Calculated properties

Bi2WO6 [Pca21] was studied in DFT (r2SCAN), where its volume equals 13.9 Å³ per atom. Experimentally, it has a volume of 13.53 Å³/atom (296 K, diffraction).

MnMoTeO6 [P2_12_12, #18] was studied in r2SCAN+U+rVV10, where its volume equals 13.3 Å³ per atom.

Within r2SCAN+U, FeSbO2F2 [C2/c, #15] is found to have a volume of 13.3 Å³ per atom. Experiment gives it a volume of 13.15 Å³/atom (293 K, diffraction).

Within DFT (r2SCAN), La2MgCu2 [P4/mbm, #127] is found to have a volume of 24.7 Å³ per atom. When La2MgCu2 (P4/mbm) is measured, the volume is 24.86 Å³/atom (diffraction).

A random alloy of Sb0.5Bi0.5Te [P-3m1] was studied in r2SCAN+rVV10, where its volume equals 33.7 Å³ per atom.

Within r2SCAN+U, a configurationally random alloy of CaMo0.75Mn0.25O3 [Pnma, #62] is found to have a volume of 11.9 Å³ per atom.

LaCuO2 [P6_3/mmc, #194] was studied in DFT (r2SCAN), where its volume equals 18.1 Å³ per atom. Experiment gives LaCuO2 (R-3m) a volume of 18.10 Å³/atom (diffraction).

Within r2SCAN+rVV10, a random alloy of AgIn0.35Al0.65Te2 [I-42d] is found to have a volume of 31.3 Å³ per atom.

A configurationally random alloy of ScV0.75As0.25O4 [I4_1/amd, #141] was studied in DFT (r2SCAN), where its volume equals 11.7 Å³ per atom.

Within DFT (r2SCAN), Y6WO12 [R-3, #148] is found to have a volume of 13.5 Å³ per atom. As measured, Y6WO12 (R-3) has a volume of 13.45 Å³/atom (diffraction).

A configurationally random alloy of Pb0.933Cu0.067S [Fm-3m, #225] was studied in r2SCAN+rVV10 (remark: The cell didn't keep the structure that is given, since its atoms moved up to 1.3 Å from their sites, so its values are those of a distorted form), where its volume equals 25.8 Å³ per atom.

Within r2SCAN+rVV10, a configurationally random alloy of Cu0.375Ag0.625AlTe2 [I-42d, #122] is found to have a volume of 29.0 Å³ per atom.

Within DFT (r2SCAN), a configurationally random alloy of Hf0.25Cr0.75N [Fm-3m, #225] is found to have a volume of 9.8 Å³ per atom.

Within DFT (r2SCAN), a random alloy of Mo0.476V0.524Si2 [P6222] is found to have a volume of 12.9 Å³ per atom.

SrS [Pm-3m, #221] was studied in DFT (r2SCAN), where its volume equals 24.4 Å³ per atom. When SrS (Fm-3m) is measured, the volume is 27.27 Å³/atom (diffraction).

A configurationally random alloy of Ti0.5Hf0.5P2 [Pnma, #62] was studied in DFT (r2SCAN), where its volume equals 15.4 Å³ per atom.

quadruple perovskite CaCu3Mn4O12 [Im-3, #204] was studied in DFT (r2SCAN), where its volume equals 9.3 Å³ per atom. As measured, CaCu3Mn4O12 (Im-3) has a volume of 9.49 Å³/atom (diffraction).

A configurationally random alloy of Ge0.743Sr0.257Te [Fm-3m, #225] was studied in r2SCAN+rVV10, where its volume equals 30.4 Å³ per atom.

Within DFT (r2SCAN), a random alloy of ZrO1.875Te0.125 [P21/c] (remark: The cell didn't keep the structure that is given, since its atoms moved up to 1.7 Å from their sites, so its values are those of a distorted form) is found to have a volume of 13.7 Å³ per atom.

Within DFT (r2SCAN), a configurationally random alloy of Pb0.5Ti0.5O2 [P4_2/mnm, #136] is found to have a volume of 12.2 Å³ per atom.

Within DFT (r2SCAN), a configurationally random alloy of V0.75Hf0.25B2 [P6/mmm, #191] is found to have a volume of 8.3 Å³ per atom.

Ba2Cu2CrF12 [P-1] was studied in DFT (r2SCAN), where its volume equals 13.2 Å³ per atom.

Within DFT (r2SCAN), a configurationally random alloy of Ti0.25Lu0.75B2 [P6/mmm, #191] is found to have a volume of 10.4 Å³ per atom.

A configurationally random alloy of Ta0.5Nb0.5Si2 [P6_222, #180] was studied in DFT (r2SCAN), where its volume equals 14.5 Å³ per atom.